First-principles data

With TASK, we obtain for Sn<sub>2</sub>CdMgP<sub>2</sub>As<sub>2</sub> (space group No. 1) (uniaxial [100] strain of +1.5%) a calculated direct band gap of 1.496 eV.
Calculations on CdRbP (space group No. 129) with DFT-HSE06 yield a calculated direct band gap of 1.156 eV.
Calculations on half-Heusler PtTiGe ((110) in-plane biaxial strain of -3%) with GLLB-SC yield a calculated direct band gap of 2.083 eV.
With DFT-PBEsol, we obtain for ZnS (space group No. 186) ((0001) in-plane biaxial strain of +2%) a calculated direct band gap of 1.873 eV. Experiment gives unstrained ZnS (β, zincblende, F-43m) a band gap of 3.84 eV.
With ωB97X, we obtain for MgNaBN<sub>2</sub> (space group No. 119) (uniaxial [001] strain of -1.5%) a calculated direct band gap of 8.548 eV.
With DFT-HSE06, we obtain for TiSrBaS<sub>4</sub> (space group No. 11) a calculated direct band gap of 3.219 eV.
Calculations on Au<sub>2</sub>SrSiSSe<sub>3</sub> (space group No. 1) (using the SrAg<sub>2</sub>SiSSe<sub>3</sub> cell parameters) with DFT-HSE06 yield a calculated direct band gap of 1.055 eV.
Calculations on Rb<sub>3</sub>CsTeHI (space group No. 44) with DFT-HSE06 yield a calculated direct band gap of 2.848 eV.
With HISS+SOC, we obtain for Ti<sub>2</sub>HfGeC<sub>4</sub> (space group No. 156) a calculated direct band gap of 1.886 eV.
With GW (G₀W₀@PBEsol), we obtain for MgCN<sub>2</sub> (space group No. 194) (sheared by +2.25% between the [1-100] and [0001] axes) a calculated direct band gap of 6.251 eV.
Calculations on Sn<sub>3</sub>CdZnO<sub>8</sub> (space group No. 8) (uniaxial [010] strain of +1.5%) with DFT-r2SCAN yield a calculated direct band gap of 1.890 eV.
Calculations on B<sub>2</sub>BrI<sub>5</sub> (space group No. 6) (external pressure of 2 GPa) with rVV10 yield a calculated direct band gap of 2.243 eV.
With r2SCAN+D3(BJ)-ATM, we obtain for Y2In2Se5S (space group Cm) (-4.5% uniaxial strain along [001], other dimensions held) a calculated direct band gap of 0.853 eV.
With revM11, we obtain for hexagonal CrSi<sub>2</sub> ((0001) in-plane biaxial strain of -1.5%) a calculated direct band gap of 6.317 eV. Experimentally, unstrained CrSi2 (P6222) has a smallest direct gap of 0.67 eV (optical absorption).
Calculations on VScO<sub>4</sub> (space group No. 141) (using the DyVO<sub>4</sub> cell parameters) with PBEsol+SOC yield a calculated direct band gap of 2.524 eV. In the lab, unstrained VScO4 (I41/amd) shows an optical gap of 3.49 eV (77 K, lowest band of the luminescence excitation spectrum).
Calculations on Pb6CdSe7 (space group I4/mmm) with r2SCAN+rVV10 yield a calculated direct band gap of 0.712 eV.